DFT results

Within hybrid DFT (HSE06), BeMgSe₂ (space group I4̄2d) is found to have a calculated VBM–CBM gap of 3.68 eV.
Within DFT (r2SCAN), AgCo₄Ir₃ (space group Cm) is found to have a cell volume per atom of 13.1 Å³/atom.
Within M08-SO, RbSO4F (space group P-1) is found to have a calculated VBM–CBM gap of 9.05 eV.
Within DFT-PBEsol, Ag₃F₆Rb (space group Cmmm) is found to have a formation energy per atom of -1.43 eV per atom.
NiPd₂PtSi₄ (space group Amm2) was studied in DFT-PBEsol, where its cell volume per atom equals 13.4 Å³/atom.
Within PET-MAD-S 1.6 (machine-learned potential), TiAgAl3 (space group P3m1) is found to have a cell volume per atom of 17.8 Å³/atom.
Within DFT (LDA), LaNi2Sb2 (space group I4/mmm) is found to have a N(E) within ~0.2 eV of E_F of 0.389 states/eV per atom.
Br₄I₂NbTl₂ (space group I4/mmm) was studied in DFT (r2SCAN), where its cell volume per atom equals 34.4 Å³/atom.
LaAuPb (space group P63mc) was studied in DFT (LDA) (remark: doubtful: it includes the strain energy of another functional's geometry), where its formation energy per atom equals -0.74 eV per atom.
Within DFT-PBEsol, CaGa2GeO6 (space group R-3) is found to have a lowest zone-centre optic mode frequency (negative when imaginary) of 155.8 cm-1, an orientationally averaged electronic relative permittivity ε_r,∞ of 3.522, a directionally averaged long-wavelength refractive index of 1.877 and an optical birefringence (extraordinary minus ordinary) of -0.180.
Within hybrid DFT (HSE06), Co₉FePd₂ (space group P3m1) is found to have a N(E) within ~0.4 eV of E_F of 0.325 states/eV per atom, an electron spin polarization in an energy window around E_F of -31.65 % and a max. atomic spin moment m_s of 3.242 μ_B.
Within DFT-PBEsol, MoTiSn2Se8 (space group C2/m) is found to have a calculated VBM–CBM gap of 0.00 eV.
CoIrV₆ (space group I4/mmm) was studied in MACE-MPA-0 (machine-learned potential), where its cell volume per atom equals 13.2 Å³/atom.
Within PET-OMat-S (machine-learned potential), Cu12Si5 (space group R32) is found to have a formation energy per atom of -0.02 eV per atom.
Within PET-OMat-S (machine-learned potential), chromium diarsenide (space group C2/m) is found to have a cell volume per atom of 15.4 Å³/atom.
Heusler Co₂SnV was studied in DFT-PBEsol, where its cell volume per atom equals 13.1 Å³/atom. Experimentally, it has a volume of 13.37 Å³/atom (diffraction).